First-principles data

- LiCaSn [P-6m2]: r²SCAN unscreened plasma energy ħω_pl 2.5 eV, RMS Fermi speed 0.44 ×10⁶ m/s, logarithmic average phonon frequency ω_log 13 meV, λ-weighted rms phonon frequency √⟨ω²⟩ 20 meV, λ⟨(ħω)²⟩ 110 meV², median phonon energy weighted by α²F(ω)/ω 12 meV
- A15 Nb₃Te: PBEsol + spin-orbit coupling unscreened plasma energy ħω_pl 4.6 eV, RMS Fermi speed 0.51 ×10⁶ m/s, spin-summed Fermi-level DOS 0.54 per eV per atom, electron-phonon coupling strength 0.58, electron-phonon coupling parameter for transport 0.58, λ_tr-weighted median phonon energy 19 meV
- LaMgSi₂ [I4₁/amd, #141]: r²SCAN unscreened plasma energy ħω_pl 3.1 eV, RMS Fermi speed 0.63 ×10⁶ m/s, logarithmic average phonon frequency ω_log 21 meV, λ-weighted rms phonon frequency √⟨ω²⟩ 25 meV, λ⟨(ħω)²⟩ 160 meV², median phonon energy weighted by α²F(ω)/ω 22 meV
- Pd₂Sn [Pnma, #62]: r²SCAN unscreened plasma energy ħω_pl 5.0 eV, RMS Fermi speed 0.66 ×10⁶ m/s, logarithmic average phonon frequency ω_log 8.5 meV, λ-weighted rms phonon frequency √⟨ω²⟩ 11 meV, λ⟨(ħω)²⟩ 48 meV², median phonon energy weighted by α²F(ω)/ω 8.9 meV
- ZrPd2Pt5 [I4/mmm]: r²SCAN unscreened plasma energy ħω_pl 4.0 eV, RMS Fermi speed 0.30 ×10⁶ m/s, spin-summed Fermi-level DOS 1.10 per eV per atom, electron-phonon coupling strength 0.35, electron-phonon coupling parameter for transport 0.36, λ_tr-weighted median phonon energy 13 meV
- CuTe2 [Pa-3]: r²SCAN unscreened plasma energy ħω_pl 3.3 eV, RMS Fermi speed 0.42 ×10⁶ m/s, spin-summed Fermi-level DOS 0.57 per eV per atom, electron-phonon coupling strength 0.61, electron-phonon coupling parameter for transport 0.65, λ_tr-weighted median phonon energy 8.3 meV [experiment: electron–phonon coupling constant = 0.5 (by McMillan's formula, from Tc and the Debye temperature)]
- SrAuAl₆ [P4/mmm, #123]: r²SCAN unscreened plasma energy ħω_pl 4.4 eV, RMS Fermi speed 0.80 ×10⁶ m/s, spin-summed Fermi-level DOS 0.23 per eV per atom, electron-phonon coupling strength 0.29, electron-phonon coupling parameter for transport 0.29, λ_tr-weighted median phonon energy 27 meV
- tantalum diboride [I4₁/amd, #141]: PBEsol + spin-orbit coupling unscreened plasma energy ħω_pl 8.6 eV, RMS Fermi speed 0.92 ×10⁶ m/s, spin-summed Fermi-level DOS 0.30 per eV per atom, electron-phonon coupling strength 0.69, electron-phonon coupling parameter for transport 0.68, λ_tr-weighted median phonon energy 19 meV
- Ir₄Si₅ [P2₁/m, #11]: r²SCAN unscreened plasma energy ħω_pl 3.5 eV, RMS Fermi speed 0.71 ×10⁶ m/s, spin-summed Fermi-level DOS 0.14 per eV per atom, electron-phonon coupling strength 0.31, electron-phonon coupling parameter for transport 0.36, λ_tr-weighted median phonon energy 11 meV
- V₄AuGaC₂ [P-6m2, #187]: r²SCAN Drude plasma frequency in the a direction 3.8 eV, plasma energy along the c axis 2.2 eV
- Sc₂GeSe [R-3m, #166]: r²SCAN unscreened plasma energy ħω_pl 2.5 eV, RMS Fermi speed 0.57 ×10⁶ m/s, logarithmic average phonon frequency ω_log 22 meV, λ-weighted rms phonon frequency √⟨ω²⟩ 25 meV, λ⟨(ħω)²⟩ 79 meV², median phonon energy weighted by α²F(ω)/ω 28 meV
- Mo₂RhPt [Pmm2, #25]: PBEsol + spin-orbit coupling unscreened plasma energy ħω_pl 5.7 eV, RMS Fermi speed 0.58 ×10⁶ m/s, logarithmic average phonon frequency ω_log 22 meV, λ-weighted rms phonon frequency √⟨ω²⟩ 23 meV, λ⟨(ħω)²⟩ 170 meV², median phonon energy weighted by α²F(ω)/ω 23 meV
- HfAl4C4 [P-3m1]: r²SCAN Drude plasma frequency in the a direction 2.1 eV, plasma energy along the c axis 0.28 eV
- Zr₅GeSb₃ [P6₃/mcm, #193]: PBEsol + spin-orbit coupling Drude plasma frequency in the a direction 2.3 eV, plasma energy along the c axis 3.0 eV
- YMgIn [P-62m, #189]: r²SCAN unscreened plasma energy ħω_pl 1.7 eV, RMS Fermi speed 0.47 ×10⁶ m/s, logarithmic average phonon frequency ω_log 14 meV, λ-weighted rms phonon frequency √⟨ω²⟩ 16 meV, λ⟨(ħω)²⟩ 22 meV², median phonon energy weighted by α²F(ω)/ω 16 meV
- MgZn2-type CsNa₂: r²SCAN unscreened plasma energy ħω_pl 2.8 eV, RMS Fermi speed 0.55 ×10⁶ m/s, logarithmic average phonon frequency ω_log 6.5 meV, λ-weighted rms phonon frequency √⟨ω²⟩ 8.5 meV, λ⟨(ħω)²⟩ 17 meV², median phonon energy weighted by α²F(ω)/ω 9.4 meV
- ScIr2In [P4/mmm]: PBEsol + spin-orbit coupling Drude plasma frequency in the a direction 2.5 eV, plasma energy along the c axis 3.6 eV
- fcc iridium [Fm-3m, #225]: r²SCAN unscreened plasma energy ħω_pl 10.8 eV, RMS Fermi speed 0.86 ×10⁶ m/s, spin-summed Fermi-level DOS 0.86 per eV per atom, electron-phonon coupling strength 0.43, electron-phonon coupling parameter for transport 0.49, λ_tr-weighted median phonon energy 18 meV [experiment: electron–phonon coupling constant = 0.33 (by McMillan's formula, from Tc and Debye temperature, assuming mu* = 0.13)]
- Zr₃InN [Cmcm, #63]: r²SCAN unscreened plasma energy ħω_pl 3.6 eV, RMS Fermi speed 0.44 ×10⁶ m/s, logarithmic average phonon frequency ω_log 19 meV, λ-weighted rms phonon frequency √⟨ω²⟩ 26 meV, λ⟨(ħω)²⟩ 230 meV², median phonon energy weighted by α²F(ω)/ω 19 meV
- ScPdPt₂ [P4/mmm, #123]: PBEsol + spin-orbit coupling unscreened plasma energy ħω_pl 4.3 eV, RMS Fermi speed 0.36 ×10⁶ m/s, spin-summed Fermi-level DOS 0.84 per eV per atom, electron-phonon coupling strength 0.30, electron-phonon coupling parameter for transport 0.31, λ_tr-weighted median phonon energy 14 meV
- CaMo₆S₈ [R-3, #148]: r²SCAN unscreened plasma energy ħω_pl 1.6 eV, RMS Fermi speed 0.16 ×10⁶ m/s, logarithmic average phonon frequency ω_log 14 meV, λ-weighted rms phonon frequency √⟨ω²⟩ 19 meV, λ⟨(ħω)²⟩ 650 meV², median phonon energy weighted by α²F(ω)/ω 15 meV
- CaZnSi [P6₃/mmc, #194]: r²SCAN unscreened plasma energy ħω_pl 1.5 eV, RMS Fermi speed 0.34 ×10⁶ m/s, logarithmic average phonon frequency ω_log 17 meV, λ-weighted rms phonon frequency √⟨ω²⟩ 22 meV, λ⟨(ħω)²⟩ 66 meV², median phonon energy weighted by α²F(ω)/ω 20 meV
- Cr3Si-type Zr₃Hg: r²SCAN unscreened plasma energy ħω_pl 3.6 eV, RMS Fermi speed 0.38 ×10⁶ m/s, spin-summed Fermi-level DOS 0.72 per eV per atom, electron-phonon coupling strength 0.33, electron-phonon coupling parameter for transport 0.31, λ_tr-weighted median phonon energy 16 meV
- CoGa₂Al₆ [P-62m, #189]: r²SCAN unscreened plasma energy ħω_pl 6.5 eV, RMS Fermi speed 0.98 ×10⁶ m/s, logarithmic average phonon frequency ω_log 9.8 meV, λ-weighted rms phonon frequency √⟨ω²⟩ 17 meV, λ⟨(ħω)²⟩ 210 meV², median phonon energy weighted by α²F(ω)/ω 7.3 meV